When Ga4B3As7 (R3) is calculated with HSE, the calculated band gap E_g is 1.80 eV.
We ran r²SCAN on YAl2 (Fd-3m) and found that its volume is 20.2 Å3/atom.
We ran GGA-PBEsol on Zn3Mg2Se3Te2 (Cm) and found that its CBM effective mass is 0.12 m_0.
We ran GGA-PBEsol on Cu2AgTi (Pmm2) (using the CoAgCu2 cell parameters) (remark: doubtful) and found that its DOS within ~0.2 eV of E_F is 0.373 states/eV per atom.
We ran PET-OMat-S (machine-learned potential) on MgZn5Se6 (P-62m) and found that its volume is 23.7 Å3/atom.
We ran r2SCAN+rVV10 on WZr6Sb2 (P-62m) and found that its E_f is -0.47 eV/atom.
When InSb (Cmcm) (at 4 GPa) is calculated with AM05, the DOS within ~0.4 eV of E_F is 0.363 states/eV per atom.
We ran rSCAN on CuF3 (C2/m) (+4.5% [010]/[001] shear strain) and found that its net spin moment is 0.50 μB per atom.
When TiSSe4O12 (P-1) is calculated with sX-LDA, the calculated lowest direct bandgap is 2.674 eV.
In the lab, unstrained Nb3In (Pm-3n) shows a volume of 18.64 Å³/atom (diffraction). We ran r²SCAN on Nb3In (Pm-3n) (+2% biaxial strain in the (001) plane) and found that its volume is 19.1 Å3/atom.
When scheelite-type WBaO4 (-0.75% biaxial strain parallel to (001)) is calculated with GGA-PBEsol, the calculated lowest direct bandgap is 4.729 eV.
We ran HSE on Ga4Al3N4P3 (Imm2) (+4.5% [010] uniaxial strain) and found that its calculated band gap E_g is 0.77 eV.
When ZnPd3Sr2Ge4 (P-4m2) (-0.5% [001] uniaxial strain) is calculated with r²SCAN, the calculated band gap E_g is 0.00 eV.
When K6AsBi (P-6m2) (+0.5% biaxial strain in the (10-10) plane) is calculated with WC, the strain energy is 0.173 meV per atom and the half-trace of the in-plane stress tensor (compression negative) is 0.132 GPa.
When Zn2Ag2Pb3P4 (P-3m1) is calculated with vdW-DF-cx (remark: doubtful: it includes the strain energy of another functional's geometry), the E_f is 0.02 eV/atom.
When FePd2Ni (P4/mmm) is calculated with MACE-MPA-0 (machine-learned potential), the volume is 13.7 Å3/atom.
When AgCa2LiCl6 (R3) (at 1 GPa) is calculated with GGA-PBEsol, the CBM effective mass is 0.48 m_0.
When Ag4Mg2CaSr (Pmm2) is calculated with r²SCAN, the a-axis lattice constant is 4.752 Å, the b lattice parameter is 7.129 Å, the unit-cell edge length c is 5.773 Å, the density is 5.160 g/cc, the mean nearest-neighbour (NN) spacing is 2.906 Å and the shortest Ca–neighbor distance in the first coordination shell is 3.151 Å.
We ran MACE-MPA-0 (machine-learned potential) on V5Ni (P63/mmc) and found that its lowest q = 0 optical phonon frequency ν_opt (minus sign if imaginary) is 78.32 1/cm.
When NiCoCl6 (P-31m) is calculated with rev-vdW-DF2, the a-axis lattice constant is 5.883 Å, the unit-cell edge length c is 5.640 Å, the density is 3.244 g/cc, the mean nearest-neighbour (NN) spacing is 2.244 Å, the shortest Co–neighbor distance in the first coordination shell is 2.238 Å and the maximum first-shell Co–neighbour separation r_max is 2.238 Å.
We ran rev-vdW-DF2 on Ta2PtS4Se2 (C2/m) (at 3 GPa) and found that its DOS within ~0.2 eV of E_F is 0.158 states/eV per atom.
We ran DFT-LDA on Sn3ZrTeS7 (Pm) (remark: doubtful: it includes the strain energy of another functional's geometry) and found that its E_f is -0.82 eV/atom.
We ran PET-OMat-S (machine-learned potential) on Ti3Sb (Pm-3n) (-2.4% biaxial strain parallel to (001)) and found that its strain energy is 12.04 meV per atom and its half-trace of the in-plane stress tensor (compression negative) is -4.811 GPa.
When AgY5Se8 (I-4) is calculated with PET-MAD-S 1.6 (machine-learned potential), the volume is 23.6 Å3/atom.